Computed values

## OsTlO3 [R-3]
PBEsol results
energy of formation: -0.93 eV/atom

## ZrMoSi4C6 [Pmm2], substitutional Hf impurity at the Zr site, substituted fraction x = 1/4
r²SCAN+rVV10 results
density of states within about 0.4 eV of the Fermi level: 0.177 states/eV per atom

## A15 Nb3Al [Pm-3n], substitutional Rh impurity at the Nb site, substituted fraction x = 1/24
AM05 results
density of states within about 0.4 eV of the Fermi level: 1.130 states/eV per atom

## RhZnBi4 [P4/mmm]
r2SCAN results
remark: doubtful
density of states within about 0.4 eV of the Fermi level: 0.371 states/eV per atom

## Al3InN4 [Pm-3m]
PBEsol results
bulk modulus: 235 GPa

## Cs5AuBr4(001) surface [I4/mmm], 18.0 Å thick film
r2SCAN results
surface energy: 0.10 J/m2

## TaMn2S6 [C2/m]
rVV10 results
remark: without LO-TO splitting
top optical phonon: 358 cm-1

## AlIn4P3Sb2 [Imm2]
HSE06 results
calculated band gap: 0.45 eV

## LaAu6 [C2/c]
PBEsol results
lowest optical phonon at the zone centre (negative if imaginary): 29.09 cm⁻¹

## ScHfCoZn [P4mm], substitutional Zr impurity at the Hf site, 25% Zr-doped
r2SCAN results
remark: doubtful
net spin moment of the cell: 2.229 μB
largest spin moment on one atom: 1.442 μB

## Li4Cd2Si2SeS5Te2 [P1]
HSE06 results
remark: doubtful: it includes the strain energy of another functional's geometry
energy of mixing from Li2CdSiSe3Te and Li2CdSiS3Te in the Cm structure: -0.380 meV/atom

## La3ScZn4 [P4/mmm], (110) surface, 7.4 Å film
HSE03 results
remark: doubtful: it includes the strain energy of another functional's geometry
surface energy: 0.85 J/m2

## MoSeTe [Pnnm], 2D sheet, 1 ML
HSEsol results
ionization energy: 5.42 eV

## ZrNbGa(100) surface [I4/mmm], 3.8 Å thick film
HSE06 results
density of states within about 0.2 eV of the Fermi level: 1.025 states/eV per atom

## Sc2TaNbGe2 [P-4m2]
PBEsol results
lowest optical phonon at the zone centre (negative if imaginary): 123.9 cm⁻¹

## rhombohedral BaTiO3
PBEsol results
volume: 12.7 Å³/atom
experimental value: volume 12.85 Å³/atom (diffraction)

## Ta6Ru7 [R-3m]
BEEF-vdW results
density of states within about 0.4 eV of the Fermi level: 1.156 states/eV per atom

## HfTaC2(100) surface [P4/nmm], 9.6 Å thick film
PBEsol results
work function: 3.82 eV

## Mg14NiSn [P-6m2]
LDA results
density of states within about 0.4 eV of the Fermi level: 0.343 states/eV per atom

## In3Se2 [Fdd2]
PBEsol results
energy of formation: -0.32 eV/atom

## BeP2 [C2/c]
DD-RSH-CAM results
calculated widest gap near the Fermi level: 1.597 eV
calculated gap between filled and empty levels: 1.597 eV

## Ga2In3BAsSb5 [Pmm2]
r2SCAN results
mean distance from In to its 4 nearest neighbours: 2.768 Å

## Ca2Nb2O7 [Fd-3m], substitutional Rh impurity at the Nb site, substituted fraction x = 1/8
PBEsol results
net spin moment of the cell: 2 μB
largest spin moment on one atom: 0.752 μB

## In3BiSSeTe4 [Cm]
r²SCAN+D3(BJ) results
mean distance from In to its 4 nearest neighbours: 2.825 Å
mean distance from Bi to its 4 nearest neighbours: 3.026 Å